First-principles data

Formula	Space group	Functional	Remark	top zone-centre optical mode [cm^-1]	measured
Sr₂Sb₂O₇ weberite	-	hybrid DFT (HSE06)	without LO-TO splitting	793	-
C-type La₂O₃	-	hybrid DFT (HSE06)	without LO-TO splitting	520	La2O3 (P-3m1): highest zone-centre phonon = 408 cm⁻¹ (single crystal, Raman spectroscopy)
ZrSi₂O₆	C2/c	r²SCANh	without LO-TO splitting	1149	-
Ag₂S	Cmcm	r²SCAN+rVV10	without LO-TO splitting	280	-
ZnCd₂Se₃	Imm2	HSEsol	without LO-TO splitting	217	-
V₂AgO₆	P1̄	DFT (r2SCAN)	without LO-TO splitting	884	-
Nb₄Sr₅O₁₅	P3̄c1	r²SCANh	without LO-TO splitting	867	-
Ti₁₂Na₂O₂₅	P1	hybrid DFT (HSE06)	without LO-TO splitting	975	-
GaNaTe₂	I4/mcm	r²SCANh	without LO-TO splitting	235	-